Calculated properties

Formula	Space group	Theory	Result	measured
Ag₂CdSiS₄	I4̄2m, #121	GW (G₀W₀@r2SCAN)	theoretical energy band gap 2.23 eV	Ag2CdSiS4 (Pmn21): band gap 2.56 eV (powder, diffuse reflectance)
Zr₂PdAu₃Al₂	P3m1, #156	r2SCAN meta-GGA	second-order elastic constant C11 231 GPa; second-order elastic constant C12 120 GPa; second-order elastic constant C13 101 GPa; second-order elastic constant C33 251 GPa; second-order elastic constant C44 55.4 GPa; second-order elastic constant C14 11.2 GPa	-
Ti₅Au	Cmmm, #65	r2SCAN meta-GGA	theoretical band gap in the presence of spin-orbit coupling 0.00 eV	-
XeF₂	I4/mmm, #139	r2SCAN shifted to the HSE06 gap + SOC	n∞ 1.71; high-frequency dielectric constant 2.94; refractive index at 589 nm 1.75; static electronic birefringence 0.595; optical birefringence at 589 nm 0.645; Abbe number 32	-
4H-CdBr₂	-	r2SCAN+rVV10	distance between the nearest cadmium and bromine atoms 2.78 angstrom	-
CsCl-type TmAu	Pm3̄m, #221	r2SCAN meta-GGA	real relative permittivity (n² − k²) at 633 nm -6.1; ε2 at 633 nm 5.1	-
ZrNbCo	Fmmm, #69	r2SCAN meta-GGA	real relative permittivity (n² − k²) at 633 nm -5.0; ε2 at 633 nm 29	-
Y₂HfCo	Pnma, #62	r2SCAN meta-GGA	Y 4d PDOS at EF (states/eV/Y atom) 0.84; Hf 5d PDOS at EF (states/eV/Hf atom) 1.27; Co 3d PDOS at EF (states/eV/Co atom) 0.59	-
W₄Mo₅	I4/mmm, #139	r2SCAN meta-GGA	modulus of rigidity (G) 143 GPa; Young modulus 368 GPa; Poisson's coefficient ν 0.29; density ρ 14.2 g/cm3; incompressibility K 295 GPa; universal anisotropy index A^U 0.11	-
AuGe₁₂Si₁₆P₃	P1, #1	r2SCAN meta-GGA	second-order elastic constant C24 6.3 GPa; second-order elastic constant C25 -5.9 GPa; second-order elastic constant C26 -0.3 GPa; second-order elastic constant C34 -4.7 GPa; second-order elastic constant C35 8.7 GPa; second-order elastic constant C36 11.3 GPa	-
CsBa₂Cr₂H₁₁	I4/mmm, #139	r2SCAN meta-GGA	mean Bader charge on cesium atoms 0.83 e; mean Bader charge on barium atoms 1.49 e; mean Bader charge on chromium atoms 1.28 e; mean Bader charge on hydrogen atoms -0.58 e	-
CrCoRu₂	P4/mmm, #123	r2SCAN meta-GGA	L* (CIELAB colour) 85; redness (a*) 0.00; color parameter b* 0.00; C* value in CIELAB color space 0.00	-
Y4RuRh2	I4/mmm	r2SCAN meta-GGA	principal EFG component Vzz at the Rh site -5.19 ×10²¹ V/m²; ηQ(Rh) 0.76	-
K₂CeHgS₄	P2/m, #10	r2SCAN + SOC	magnitude of the valence-band spin splitting 0.00 meV; valence-band spin-splitting constant 0.00 eV Å; energy separation of the spin-split conduction bands 0.00 meV; spin-splitting coefficient α for conduction electrons 0.00 eV Å	-
C₃H₄N₈O₄	P1̄, #2	r2SCAN+rVV10	effective mass mn* for electrons 9° away from the c axis 6.3 mₑ; electron effective mass at 13° from the normal to the ac plane 9.6 mₑ; electron effective mass at 13° from the a axis 19 mₑ	-
LaPt₂Ga₂	I4/mmm, #139	r2SCAN meta-GGA	unscreened intraband plasma energy 5.73 eV; lowest plasmon energy 13.34 eV; localised surface plasmon Q factor (−ε1/ε2) for 633 nm light 0.58; absorptance averaged over the solar spectrum in the opaque limit 36 %; T_lum (film thickness 10 nm) 47 %; hyperbolic bandwidth 0.00 eV	-
BaYb₂I₆	P3̄1m, #162	r2SCAN+rVV10	mean Bader charge on barium atoms 1.53 e; mean Bader charge on ytterbium atoms 1.49 e; mean Bader charge on iodine atoms -0.75 e	-
Sr₂SnS₃F₂	Pnma, #62	r2SCAN meta-GGA	mean Bader charge on strontium atoms 1.66 e; mean Bader charge on tin atoms 1.60 e; mean Bader charge on sulfur atoms -1.06 e; mean Bader charge on fluorine atoms -0.86 e	-
RhIn₆Bi₂	P6̄2m, #189	r2SCAN+rVV10	mean Bader charge on rhodium atoms -1.00 e; mean Bader charge on indium atoms 0.29 e; mean Bader charge on bismuth atoms -0.37 e	-
Na2BeTe2	Ibam	r2SCAN+rVV10	a-axis electron effective mass 0.56 mₑ; electron effective mass along [001] 0.70 mₑ; electron effective mass along b 0.84 mₑ	-
Ba₂Pd₄CuSn₃	P4̄m2, #115	r2SCAN meta-GGA	Sn 5s orbital occupancy per atom 1.6; band center ε_5s − EF of occupied Sn states -7.40 eV; Sn 5p orbital occupancy per atom 3.0; band center ε_5p − EF of occupied Sn states -2.55 eV	-
TbCoGa5	P4/mmm	r2SCAN meta-GGA	avg. Im ε_inter for λ from 800 to 2500 nm 28	-
Mg₃Sc₄Se₈	C2/m, #12	r2SCAN meta-GGA	cell volume per atom 21.6 A^3/atom	-
MgPtGa₄	Cmcm, #63	r2SCAN meta-GGA	hyperbolic bandwidth 0.00 eV; avg. Im ε_inter for λ from 800 to 2500 nm 57	-